Calculated properties

| compound | symmetry | case | theory | remark | result | lab value |
|---|---|---|---|---|---|---|
| Gd2LaNi9 | R-3m | - | PBE+U | - | largest spin moment on one atom 6.950 μB | - |
| O8Ti3V | Cm | - | DFT (LDA) | - | largest spin moment on one atom 0.971 μB | - |
| NiPd2Zn | P4/mmm | - | AM05 | doubtful | largest spin moment on one atom 0.201 μB | - |
| La2FeNiIn | Pbam | - | DFT-PBE | - | largest spin moment on one atom 1.940 μB | - |
| CoO4PdRb3 | Cmcm | - | PBE+U | - | largest spin moment on one atom 1.860 μB | - |
| vanadium dioxide | Pmc21 | +3% biaxial strain in the (001) plane | revTPSS | not the ground state | largest spin moment on one atom 0.941 μB; energy relative to the unstrained cell 18.75 meV/atom; mean in-plane stress, positive in tension 9.861 GPa | - |
| Cu4FeInLa | R-3m | - | DFT-PBE | - | largest spin moment on one atom 2.530 μB | - |
| Au2FeO4Sc | C2/m | -0.5% biaxial strain in the (001) plane | DFT-r2SCAN | - | largest spin moment on one atom 4.052 μB; energy relative to the unstrained cell 0.580 meV/atom; mean in-plane stress, positive in tension -1.174 GPa | - |
| potassium tetrafluoronickelate(II) | I4/mmm | - | DFT-PBE | - | largest spin moment on one atom 1.593 μB | ordered moment 2 μB (K2NiF4 type, for Ni) |
| FeNaO6Sn2 | C2/c | spins alternating (001) planes | DFT-PBE | - | largest spin moment on one atom 4.114 μB | - |
| spinel manganese dioxide | - | - | DFT-PBE | - | largest spin moment on one atom 2.544 μB | MnO2 (P42/mnm): ordered moment 2.34 μB (for Mn) |
| TiCrO3 | R32 | +1% biaxial strain in the (0001) plane | DFT-PBE | - | largest spin moment on one atom 2.131 μB; energy relative to the unstrained cell 1.695 meV/atom; mean in-plane stress, positive in tension 2.843 GPa | - |
| CdMnSeTe | R3m | - | DFT (LDA) | not the ground state | largest spin moment on one atom 4.146 μB | - |
| FeLa2O6Ti | R-3 | +2% biaxial strain in the (0001) plane | HSE03 | - | largest spin moment on one atom 3.647 μB | - |
| MoVSeTe3 | P3m1 | - | DFT-PBE | - | largest spin moment on one atom 1.274 μB | - |
| iron(II) selenate | Cmcm | - | DFT-HSE06 | not the ground state | largest spin moment on one atom 1.873 μB | - |
| AlF7Na2Ni weberite | - | - | DFT (LDA) | - | largest spin moment on one atom 1.675 μB | AlF7Na2Ni (phase not stated): ordered moment 1.1 μB (for Ni, 4.2 K, neutron diffraction) |
| LaFeS3 | R3m | at 1.5 GPa | DFT-PBE | - | largest spin moment on one atom 2.498 μB | - |
| Cr3Fe3LiP4 | P-6m2 | - | DFT-PBE | - | largest spin moment on one atom 1.200 μB | - |
| O8V3W | Cmmm | - | optB88-vdW+U | - | largest spin moment on one atom 1.747 μB | - |
| Ag14Co2O9 | P-3 | - | DFT-r2SCAN | - | largest spin moment on one atom 2.730 μB | - |
| ClMn2P | Cm | +1.2% biaxial strain in the (001) plane | DFT-HSE06 | - | largest spin moment on one atom 3.845 μB | - |
| NbW3CrN5 | P3m1 | -1.5% biaxial strain in the (0001) plane, other dimensions held | DFT-PBEsol | doubtful | largest spin moment on one atom 0.334 μB | - |
| Ba2EuGe2 | P43212 | - | PBE+U | - | largest spin moment on one atom 6.770 μB | - |